Calculated properties

With HSE06@PBE, we obtain for the InKTe2(101) surface (I4/mcm, tetragonal) (5.7 Å film) a CBM depth below vacuum of 2.4 eV.
In experiments on CdS (P63mc), the electron affinity is 4.5 eV (approximate value). Calculations on the wurtzite cadmium sulfide(10-10) surface (14.3 Å film) with HSE06@PBE yield a CBM depth below vacuum of 4.4 eV.
Calculations on an atomically thin sheet of Sn2GeSe6 (C2/m, monoclinic) (2 layers) with PBE+D3(BJ) yield a CBM depth below vacuum of 5.5 eV.
With r²SCAN, we obtain for a (0001) slab of B6P (boron subphosphide) (R-3m, rhombohedral) (7.9 Å film) a CBM depth below vacuum of 4.2 eV.
Calculations on the Pb3C2Ge(11-20) surface (P3m1, trigonal) (4.0 Å film) with GGA-PBE yield a CBM depth below vacuum of 4.1 eV.
With DFT-LDA, we obtain for a sheet of Sb3GaSe4Te2 (Cm) (1 layer) (remark: doubtful) a CBM depth below vacuum of 4.7 eV.
With GGA-PBE, we obtain for the ordered Zr0.5Hf0.5O2(010) surface (P21/m, monoclinic) (6.9 Å film) a CBM depth below vacuum of 2.4 eV.
With GGA-PBEsol, we obtain for the (010) surface of LiBO2 (P21/c) (10.9 Å film) a CBM depth below vacuum of 1.2 eV.
With GGA-PBE, we obtain for a (110) surface slab of InP (indium phosphide) (about 12 Å thick, with As for the outermost P) a CBM depth below vacuum of 3.8 eV.
When SiO2 (phase not stated) is measured, the electron affinity is 0.9 eV. With PBE+D3, we obtain for the (110) surface of stishovite (SiO2) (P42/mnm) (15.0 Å film) a CBM depth below vacuum of 4.2 eV.
Calculations on a (001) surface slab of MgO (magnesium oxide) (about 8 Å thick, with Zn for the outermost Mg) with GGA-PBEsol yield a CBM depth below vacuum of 3.7 eV.
With HSE06@PBE, we obtain for a (010) slab of HfGeO4 (hafnium germanate) (Cmmm, orthorhombic) (10.0 Å film) a CBM depth below vacuum of 5.7 eV.
Experimentally, GaP (F-43m) has an electron affinity of 3.8 eV. Calculations on the wurtzite gallium phosphide(10-10) surface (13.3 Å film) with DFT-LDA yield a CBM depth below vacuum of 4.1 eV.
Calculations on a (100) slab of KAlF4 (potassium tetrafluoroaluminate) (I-4m2, tetragonal) (18.3 Å film) with GGA-PBE yield a CBM depth below vacuum of 2.8 eV.
Calculations on the Hf3SnO8(001) surface (Immm, orthorhombic) (10.2 Å film) with GGA-PBEsol yield a CBM depth below vacuum of 5.2 eV.
With PBE+D3(BJ), we obtain for an atomically thin sheet of GaInSeTe (P3m1, trigonal) (2 layers) a CBM depth below vacuum of 3.9 eV.
Calculations on the Ba2PCl(11-20) surface (R-3m, rhombohedral) (9.2 Å film) with SCAN yield a CBM depth below vacuum of 1.5 eV.
With GGA-PBEsol, we obtain for an atomically thin sheet of InTe (indium monotelluride) (P-6m2, hexagonal) (1 layer) a CBM depth below vacuum of 4.0 eV.
Calculations on a (110) slab of NaHS (sodium hydrosulfide) (P21/m, monoclinic) (8.7 Å film) with r2SCAN+D4 yield a CBM depth below vacuum of 1.3 eV.
Calculations on the (001) surface of YNbO4 (P2/c) (5.3 Å film) with GGA-PBEsol yield a CBM depth below vacuum of 3.2 eV.
With r²SCAN, we obtain for the (010) surface of In3GaAlP5 (Imm2) (8.1 Å film) a CBM depth below vacuum of 4.1 eV.
In experiments on InSb (cubic, F-43m), the electron affinity is 4.59 eV. With HSE, we obtain for the wurtzite indium antimonide(10-10) surface (11.9 Å film) a CBM depth below vacuum of 3.8 eV.
With PBE+D3, we obtain for the ordered ZnSe0.5Te0.5(11-20) surface (P3m1, trigonal) (8.4 Å film) a CBM depth below vacuum of 3.7 eV.
Calculations on the HgCdSTe(11-20) surface (P3m1, trigonal) (8.7 Å film) with GGA-PBEsol yield a CBM depth below vacuum of 4.4 eV.
Calculations on the BiNaO2(001) surface (P21/m, monoclinic) (19.4 Å film) with r²SCAN (remark: doubtful: the cells may differ in a second way, such as a distortion that only some of them made, so their differences needn't come from the stated change) yield a CBM depth below vacuum of 2.0 eV.
As measured, SnO (P4/nmm) has an electron affinity of 3.8 eV (printed film about 4 nm thick, UPS). Calculations on an atomically thin sheet of romarchite (tin monoxide) (5 layers) with PBEsol+D3 yield a CBM depth below vacuum of 4.1 eV.
Calculations on an atomically thin sheet of BiSbBr6 (R3, rhombohedral) (2 layers) with PBE+D3(BJ) yield a CBM depth below vacuum of 4.2 eV.
Calculations on the HT-clinoenstatite magnesium metasilicate(001) surface (4.9 Å film) with r2SCAN+rVV10 yield a CBM depth below vacuum of 2.0 eV.
With GGA-PBEsol, we obtain for the GaInNAs(11-20) surface (P3m1, trigonal) (7.5 Å film) a CBM depth below vacuum of 4.5 eV.
In the lab, GeSe (Pnma) shows an electron affinity of 4.27 eV (ionisation energy less the band gap). Calculations on an atomically thin sheet of alpha-germanium selenide (1 layer) with HSE06@PBE yield a CBM depth below vacuum of 3.2 eV.
With DFT-LDA, we obtain for an atomically thin sheet of BiSbSeTe2 (R3m, rhombohedral) (2 layers) (remark: doubtful) a CBM depth below vacuum of 4.5 eV.
With HSE06@PBE, we obtain for a sheet of Ge2SSe (Pmc21) (4 layers) (remark: doubtful) a CBM depth below vacuum of 3.3 eV.